PW91 gives cubic MoW₃ (#225) a V/N of 16.1 Å3/atom.
SevenNet-0 (machine-learned potential) predicts that monoclinic Al₂Ba₃O₈Zr (#8) has a V/N of 13.9 Å3/atom.
PBEsol predicts that tetragonal CNbW (#129) has a formation energy of -0.40 eV per atom.
PBEsol gives HfTiSi4 (Amm2) (-1.5% uniaxial strain along [100]) a V/N of 14.9 Å3/atom.
PET-OMat-S (machine-learned potential) gives orthorhombic Cu₃Rh (#65) a frequency of the lowest Γ-point optical mode (negative values denote imaginary frequencies) of 83.23 1/cm.
PET-OMat-S (machine-learned potential) predicts that tetragonal Br₆CaRb₂Sn (#123) has a V/N of 39.4 Å3/atom.
LDA predicts that rhombohedral potassium metaniobate (#160) has a Voigt–Reuss–Hill shear modulus of 61.27 GPa, a Hill Young's modulus E_H of 164.2 GPa, a C11 of 283.9 GPa, a C12 of 126.0 GPa and a C13 of 107.8 GPa.
PBE+D3(BJ)+SOC predicts that PbGeBi2 (R3m) has a density of electronic states g(E) within roughly 0.2 eV on either side of the Fermi level of 0.572 states/eV per atom and a mean magnitude of the group velocity on the Fermi surface of 7.420 10⁵ m/s.
SevenNet-l3i5 (machine-learned potential) predicts that tetragonal C₅Cr₂Ta₂Ti (#139) (remark: without LO-TO splitting) has a highest Γ-point phonon frequency of 715 1/cm.
PET-OMat-S (machine-learned potential) gives rhombohedral scandium orthoaluminate (#155) (ε_[0001] = +1.2%, uniaxial) a V/N of 10.4 Å3/atom. Measurements on unstrained ScAlO3 (Pnma) find a volume of 9.30 Å³/atom (293 K, diffraction).
PBEsol predicts that CrSi (P213) has a V/N of 11.8 Å3/atom. Measurements on it find a volume of 12.33 Å³/atom (diffraction).
GFN1-xTB (tight binding) gives monoclinic Bi₄GeSe₈Sn (#12) a Voigt–Reuss–Hill shear modulus of 19.99 GPa, a Hill Young's modulus E_H of 53.29 GPa and a Voigt-Reuss-Hill Poisson ratio ν_VRH of 0.333.
GW (G₀W₀@PBE) predicts that orthorhombic barium metatitanate (#38) (under biaxial strain of -1% in the (001) plane) has a computed direct band gap of 4.374 eV. When unstrained BaTiO3 (tetragonal, P4mm) is measured, the smallest direct gap is 3.05 eV (single crystal, 298 K, from k^2 extrapolation, optical absorption edge).
PBEsol gives BaCdPF (P4/nmm) (remark: without LO-TO splitting) a highest Γ-point phonon frequency of 291 1/cm.
PBEsol predicts that tetragonal C₂TiZr (#123) has a V/N of 11.4 Å3/atom.
PBEsol predicts that cubic C₇Si (#215) (under biaxial strain of +1.6% in the (001) plane) has a frequency of the lowest Γ-point optical mode (negative values denote imaginary frequencies) of 516.7 1/cm.
LDA gives Ba2BiNbO6 (P4/mmm) (at 4.5 GPa) a density of electronic states g(E) within roughly 0.2 eV on either side of the Fermi level of 0.134 states/eV per atom.
GFN1-xTB (tight binding) gives monoclinic AsGa₂P (#8) a V/N of 23.2 Å3/atom.
PBE predicts that cubic dicobalt silicide (#225) has a V/N of 12.3 Å3/atom. In experiments on Co2Si (Pnma), the volume is 10.89 Å³/atom (diffraction).
rev-vdW-DF2 predicts that trigonal Ge₂S₅Sc₂ (#164) (remark: doubtful) has a harmonic average of the effective mass of holes over crystal directions of 0.553 mₑ.
PBEsol predicts that hexagonal cobaltous oxide (#194) (constrained to the FeO lattice) has a total magnetic moment per atom of 0.00 μB per atom.
PW91 gives monoclinic BiFe₂O₆Sb (#8) (under biaxial strain of +1% in the (100) plane) (remark: doubtful) a density of electronic states g(E) within roughly 0.2 eV on either side of the Fermi level of 0.099 states/eV per atom and a spin polarization around the Fermi energy of -10.51 %.
PET-OMat-S (machine-learned potential) predicts that MgZnO2 (Pmn21) has a V/N of 12.3 Å3/atom.
LDA predicts that B1 lithium chloride (under biaxial strain of +2% in the (110) plane) has a frequency of the lowest Γ-point optical mode (negative values denote imaginary frequencies) of 181.8 1/cm.
PBE gives ScYBiAlO6 (R3) a formation energy of -2.68 eV per atom.
GFN1-xTB (tight binding) predicts that monoclinic GeN₄Si₂ (#11) has an electron effective mass m* of 0.98 mₑ.
LDA predicts that a 2D sheet of PtSe₂Te₂Ti has a density of electronic states g(E) within roughly 0.2 eV on either side of the Fermi level of 0.303 states/eV per atom.
PBE+D3 gives hexagonal tripotassium antimonide a computed direct band gap of 0.474 eV. Experimentally, it has a band gap of 1.1 eV (hexagonal, Na3As type, n-type).
PBE predicts that orthorhombic GaInTe₂ (#23) (ε_[100] = +2%, uniaxial) has a V/N of 31.2 Å3/atom.
MACE-MPA-0 (machine-learned potential) gives hexagonal CaCdPb (#189) (uniaxial strain ∥ [11̄00]: +2%, transverse dimensions constant) a strain energy per atom of 1.674 meV/atom and a tension-positive uniaxial stress of 0.919 GPa.
PBE+D3(BJ) predicts that CdS (P-6m2) has a density ρ of 5.866 g/cm^3, a ⟨d_NN⟩ of 2.743 angstrom, a cell parameter a of 3.720 angstrom, a length of lattice vector c of 3.413 angstrom and a minimum distance from Cd to any other atom of 2.743 angstrom. Measurements on CdS (wurtzite, P63mc) find a density of 4.84 g/cm³.
GFN1-xTB (tight binding) gives orthorhombic CoNi₂Si₆ (#71) (under biaxial strain of -1.5% in the (001) plane) a V/N of 14.2 Å3/atom.